Computed values

CaF2-type cobalt disilicide by GFN1-xTB (tight binding) (remark: without LO-TO splitting) -> maximum zone-center phonon frequency (no LO-TO splitting) 336 cm^-1
2H-gallium phosphide by r2SCAN (remark: without LO-TO splitting) -> maximum zone-center phonon frequency (no LO-TO splitting) 375 cm^-1; vs experimental value: GaP (zinc blende, F-43m): highest zone-centre phonon = 367.3 cm⁻¹ (300 K, Raman scattering)
rock salt strontium telluride, +1% uniaxial strain parallel to [111] by PBE (remark: without LO-TO splitting) -> maximum zone-center phonon frequency (no LO-TO splitting) 110 cm^-1
Cd3Zn3STe5 [P3m1] by Stillinger-Weber (force field) (remark: without LO-TO splitting) -> maximum zone-center phonon frequency (no LO-TO splitting) 344 cm^-1
LaHg<sub>2</sub> [P6/mmm], -3% biaxial strain parallel to (0001), zero out-of-plane strain by r2SCAN (remark: without LO-TO splitting) -> maximum zone-center phonon frequency (no LO-TO splitting) 141 cm^-1
MgZnCl4 [C2/m], -1.6% biaxial strain in the (100) plane by MACE-MPA-0+D3(BJ) (machine-learned potential) (remark: without LO-TO splitting) -> maximum zone-center phonon frequency (no LO-TO splitting) 321 cm^-1
Cd2Ga2O5 [P-3m1], at 2 GPa by LDA (remark: without LO-TO splitting) -> maximum zone-center phonon frequency (no LO-TO splitting) 543 cm^-1
BaHg [Pm-3m], on the lattice of SrHg by r2SCAN (remark: without LO-TO splitting) -> maximum zone-center phonon frequency (no LO-TO splitting) 94 cm^-1